First-principles data

Formula; Space group; System; Theory; Remark; Result; expt.
TiNiSi-type LaPdSn; -; (001) surface, 11.9-Å-thick slab; DFT-HSE06; -; DOS near EF (about ±0.2 eV) 0.320 states/eV per atom; -
orthorhombic Ag3SiTe4; Pmn2_1, No. 31; Va_Ag^0 (site 1 of 2), periodic cell with 32 atoms; DFT-PBEsol; -; DOS near EF (about ±0.4 eV) 0.570 states/eV per atom; -
trigonal Mo2S8TiV; P3m1, No. 156; P_S (site 2 of 8), 1 out of 24; r2SCAN+D3(BJ); -; "a-axis length 3.231 Å; c lattice constant 24.25 Å; average of the 3 shortest interatomic distances from the doping site 2.323 Å; change in average atomic volume 1.075 %"; -
cubic RhSbY; F-43m, No. 216; (110) surface, 11.4-Å-thick slab; DFT-PBEsol; -; DOS near EF (about ±0.2 eV) 0.782 states/eV per atom; -
L12 Pt3Sn; -; Y_Sn, 1 out of 8; PET-OMat-S (machine-learned potential); -; ΔE_sub -2.37 eV; -
Na2CrF4; P21/c; (010) surface, 14.0 Å film; DFT-PBEsol; -; net magnetization 0.57 Bohr magnetons per atom; -
tetragonal LaVO4 (lanthanum vanadate); I4_1/a, No. 88; Cl_O, 12.5% Cl doping; DFT (LDA); doubtful; computed widest gap in the density of states around EF 2.458 eV; LaVO4 (P21/c): optical gap 3.4 eV (roughly, from a Tauc plot that assumes an indirect gap, at room temperature, by diffuse reflectance, on a polycrystal)
Be2SSe; I-42d; Sb substituting for S, 1 in 8; PET-OMat-S (machine-learned potential); -; ΔE_sub 3.91 eV; -
CoITe; -; Te_I^0 in a sheet, 36-atom host supercell, chemical potentials taken from the elemental phases; PET-OMat-S (machine-learned potential); -; energy of formation 0.75 eV; -
Nb4Sn3; I4/mmm; (101) surface, 10.6 Å film; mBEEF; doubtful: it includes the strain energy of another functional's geometry; surface energy per unit area 1.79 J/m2; -
Pb4GeTe5; I4; -; HISS; -; computed electronic band gap 1.38 eV; -
hcp copper; P6_3/mmc, No. 194; In_Cu, doped at 1 in 36, biaxially strained by +1.5% in the (0001) plane; SG4; doubtful; DOS near EF (about ±0.4 eV) 0.337 states/eV per atom; -
orthorhombic AlN2Y; Pna2_1, No. 33; -; DFT-PBEsol; -; formation enthalpy -1.47 eV per atom; -
monoclinic RbLaW2O8 (rubidium lanthanum tungstate); C2/m, No. 12; P_O (site 4 of 5), 1 out of 16; DFT-PBEsol; -; M_tot per cell 1 μB; -
rhombohedral GaGeSe; R-3m, No. 166; free-standing 2D crystal, 1 ML; DFT (LDA); -; ionization potential (IP) 5.05 eV; -
rhombohedral As2CrSc; R-3m, No. 166; (11-20) surface, 3.8-Å-thick slab; DFT-r2SCAN; -; "DOS near EF (about ±0.2 eV) 0.449 states/eV per atom; DOS spin polarization near EF 99.91 %; maximum site-projected spin moment 3.348 μB"; -
tetragonal Au2Cu2Sn; P4/mbm, No. 127; Sb_Sn, 1 out of 6; r2SCAN+SOC; doubtful: it includes the strain energy of another functional's geometry; ΔE_sub 0.34 eV; -
monoclinic V5S8 (pentavanadium octasulfide); C2/m, No. 12; -; TM; doubtful: the moment doesn't fit the electron count, so bands are partly filled on this k-mesh; maximum site-projected spin moment 1.715 μB; ordered moment 1.5 μB (for V, neutron diffraction)
K2ZnTe2; C2/c; neutral Te vacancy, 30-atom cell, from the pure elements; DFT-r2SCAN; -; energy of formation 3.04 eV; -
hexagonal GeMoRu; P-6m2, No. 187; (11-20) surface, 6.3-Å-thick slab; DFT-r2SCAN; -; surface energy per unit area 2.28 J/m2; -
tetragonal I3NaO8; P-4, No. 81; -; DFT-HSE06; -; "computed widest gap in the density of states around EF 4.846 eV; computed E_LUMO − E_HOMO 4.846 eV"; -
K2HSBr; P21/m; (010) surface, 14.4 Å film; DFT-HSE06; -; surface energy per unit area 0.21 J/m2; -
monoclinic AlGe2O7Y; C2, No. 5; Va_Ge^0, periodic cell with 33 atoms; DFT-HSE06; -; "mean outward NN displacement Δr around the defect 0.242 Å; max. displacement of host atoms 0.455 Å"; -
monoclinic Cd2Pb2S3Te; Cm, No. 8; (010) surface, 8.2-Å-thick slab; DFT-r2SCAN; doubtful: the cells may differ in a second way, such as a distortion that only some of them made, so their differences needn't come from the stated change; surface energy per unit area 0.28 J/m2; -
tetragonal Ag4NiSc5; P4/mmm, No. 123; (110) surface, 4.6-Å-thick slab; DFT-PBEsol; -; DOS near EF (about ±0.2 eV) 1.084 states/eV per atom; -
monoclinic SO3 (sulfur trioxide); P2_1/c, No. 14; Br_O (site 1 of 3), 1 out of 24; HISS; doubtful; computed widest gap in the density of states around EF 3.028 eV; -
Fe4CoAl; P4/mmm; -; BEEF-vdW; doubtful: it includes the strain energy of another functional's geometry; formation enthalpy -0.13 eV per atom; -
orthorhombic ordered PbS0.25Se0.75; Pmm2, No. 25; S_i^0, 32-atom host supercell, chemical potentials taken from the elemental phases; DFT (LDA); doubtful: it includes the strain energy of another functional's geometry; energy of formation 0.75 eV; -
trigonal MoTa2; P-3m1, No. 164; -; DFT (LDA); doubtful: it includes the strain energy of another functional's geometry; formation enthalpy -0.10 eV per atom; -
Ge3Si; R-3; neutral Ge vacancy, 64-atom cell; GFN1-xTB (tight binding); -; DOS near EF (about ±0.4 eV) 0.233 states/eV per atom; -
monoclinic Ba2GeO14Si3Zn4; Pm, No. 6; -; DFT-r2SCAN; -; "reciprocal of the direction-averaged inverse hole effective mass 2.723 m₀; energy relative to the composition-weighted average of BaZn2Si2O7 and BaZn2Ge2O7 in their Cmcm forms 1.465 meV atom⁻¹"; -
Ca2MnSbO6; C2/m; neutral H interstitial, 40-atom cell, from the pure elements; AM05; "not the ground state; doubtful: it includes the strain energy of another functional's geometry"; energy of formation 2.87 eV; -